Calculated properties

PET-OMat-S (machine-learned potential) predicts that MoV₃Se₈ (space group C2/m) (-2.4% biaxial strain in the (001) plane, other dimensions held) has a total energy per atom referenced to zero strain of 12.39 meV/atom and an average in-plane stress (σxx + σyy)/2 (tensile > 0) of -4.536 GPa.

PBE+D3 gives CsNiCl3-type CsCdBr₃ an average volume per atom of 35.5 Å³/atom. In the lab, CsCdBr3 (P63mc) shows a volume of 34.87 Å³/atom (293 K, diffraction).

DFT (PBE) predicts that GeSiO₄ (space group F4̄3m) (remark: doubtful) has an average volume per atom of 19.6 Å³/atom.

DFT (PBE) predicts that SnGe₂Se₃ (space group P3̄m1) (+1% biaxial strain in the (0001) plane) has an average volume per atom of 24.6 Å³/atom.

DFT (PBE) predicts that HfWAl (space group P6̄m2) (on the lattice of TiWAl) has a density of states at the Fermi energy of 0.387 states/eV per atom and an average electron speed at the Fermi level of 6.594 10⁵ m/s.

DFT (r2SCAN) gives CoAl₃ (space group Pm3̄m) (+1.5% uniaxial strain along [111]) (remark: without LO-TO splitting) a maximum zone-center phonon frequency (no LO-TO splitting) of 430 cm-1.

MACE-MPA-0 (machine-learned potential) predicts that Li₇MnAs₄ (space group P4̄2m) has an average volume per atom of 19.3 Å³/atom.

DFT (PBE) predicts that rhombohedral AlF₃ (remark: without LO-TO splitting) has a maximum zone-center phonon frequency (no LO-TO splitting) of 686 cm-1.

DFT (LDA) predicts that Ba₄Al₂TaNbO₁₂ (space group I4/mmm) (remark: doubtful: it includes the strain energy of another functional's geometry) has a ΔHf of -3.54 eV per atom.

DFT (r2SCAN) predicts that Mg₆SeSTe₄ (space group P3) has a direction-averaged hole mass mh (harmonic mean) of 0.540 mₑ.

SevenNet-l3i5 (machine-learned potential) predicts that CaSnZn₂O₄ (space group C2/m) has an average volume per atom of 12.8 Å³/atom.

DFT (LDA) gives BaSrZr2O6 (space group Amm2) (+1.5% uniaxial strain along [010]) a computed electronic band gap of 3.06 eV.

r²SCAN+rVV10 predicts that TaMoSSe₃ (space group P3m1) (+0.5% biaxial strain in the (0001) plane) has a density of states within about 0.2 eV of the Fermi energy of 0.419 states/eV per atom.

DFT (LDA) gives rock-salt VC (space group Fm-3m) (+2% biaxial strain in the (001) plane, other dimensions held) a density of states within about 0.2 eV of the Fermi energy of 0.566 states/eV per atom, an average electron speed at the Fermi level of 4.660 10⁵ m/s, a total energy per atom referenced to zero strain of 16.24 meV/atom and an average in-plane stress (σxx + σyy)/2 (tensile > 0) of 15.65 GPa.

GFN1-xTB (tight binding) predicts that Ag has a G_VRH of 23.51 GPa, a Young's modulus E in the Hill approximation of 65.96 GPa, an elastic tensor component C11 of 132.9 GPa, an elastic tensor component C12 of 103.2 GPa, an elastic tensor component C44 of 31.99 GPa and an isotropic Poisson ratio (VRH) of 0.403. As measured, it has a shear modulus of 29 GPa (fcc), a Young's modulus of 76 GPa (fcc, 293 K), a C11 of 122 GPa (cubic, 298 K), a C12 of 91.5 GPa (single crystal, 293 K, ultrasonic), a C44 of 46.1 GPa (single crystal) and a Poisson's ratio of 0.37 (polycrystal, 295 K).

DFT (PBEsol) predicts that Sc₄InN₅ (space group Immm) (+1.5% biaxial strain in the (100) plane, other dimensions held) has a direction-averaged hole mass mh (harmonic mean) of 0.482 mₑ, a total energy per atom referenced to zero strain of 7.568 meV/atom and an average in-plane stress (σxx + σyy)/2 (tensile > 0) of 7.131 GPa.